Calculated properties

According to r2SCAN, SrSn2Sb2 (P-3m1, no. 164) (using the SrZn2Sb2 cell parameters) has a calculated E_g of 0.00 eV.
According to r2SCAN, K2AgBiCl6 (Fm-3m, no. 225) has a calculated E_g^dir of 3.164 eV.
According to PW91, YGaN2 (P-4m2, no. 115) (-0.75% (110) biaxial strain) has a conduction-band effective mass of 0.22 m_e.
According to PBEsol, OsS2 (Pnnm, no. 58) has a volume of 15.2 Å^3/atom. In the lab, OsS2 (Pa-3) shows a volume of 14.79 Å³/atom (diffraction).
At the PBE level, sphalerite-type CdTe (2 GPa) shows a volume of 34.7 Å^3/atom. When CdTe (F-43m) at ambient pressure is measured, the volume is 34.01 Å³/atom (diffraction).
At the PBEsol level, MgZnO2 (P-6m2, no. 187) (-3% (0001) biaxial strain) shows a strain perpendicular to the (0001) plane of 2.999 %.
At the PBEsol level, TiSnS4 (I-4) shows a Debye characteristic temperature from elastic data of 197.6 K.
At the PBE level, zincblende GaAs (F-43m, no. 216) (uniaxial strain ε = -1.5% along [110]) shows a volume of 23.5 Å^3/atom. In the lab, unstrained GaAs (F-43m) shows a volume of 22.59 Å³/atom (diffraction).
According to PBEsol, antiperovskite Sc3BIn (Pm-3m, no. 221) has a VRH Poisson's ratio of 0.219, a longitudinal sound velocity v_l (polycrystalline) of 6.048 km/s, a polycrystalline shear wave velocity of 3.628 km/s and a Debye characteristic temperature from elastic data of 440.6 K.
According to PBEsol, MgZnTe2 (P-4m2, no. 115) has an elastic modulus C33 of 59.97 GPa, an elastic modulus C44 of 20.27 GPa, a VRH Poisson's ratio of 0.335, a longitudinal sound velocity v_l (polycrystalline) of 3.718 km/s, a polycrystalline shear wave velocity of 1.852 km/s and a Debye characteristic temperature from elastic data of 197.9 K.
At the PBEsol level, TiRuAgCu (I-4m2, no. 119) shows an elastic modulus C33 of 261.2 GPa, an elastic modulus C44 of 93.50 GPa, an intraband plasma frequency ω_p (isotropic average) of 2.720 eV, an ab-plane unscreened plasma frequency of 2.399 eV, a Drude plasma energy ħω_p along the c axis of 3.268 eV and a directionally averaged resistivity–mean free path product of 27.35 10⁻¹⁶ Ω m².
According to PW91, HfNb2N3 (I4/mmm, no. 139) has a formation energy of -1.52 eV/atom.